Computed values

- Cs₄Au₆S₅ (P31m), [0001] axis strained uniaxially by +1%: PBEsol volume 32.3 Å³/atom [measured: unstrained Cs4Au6S5 (P31m): volume 32.04 Å³/atom (diffraction)]
- Zr₄C₃N (R-3m): PBEsol volume 12.5 Å³/atom
- VMoN2 (P-3m1), +3% uniaxial strain along [0001]: PBEsol volume 9.3 Å³/atom
- Mo₂SeTe₃ (P3m1): rev-vdW-DF2 volume 24.0 Å³/atom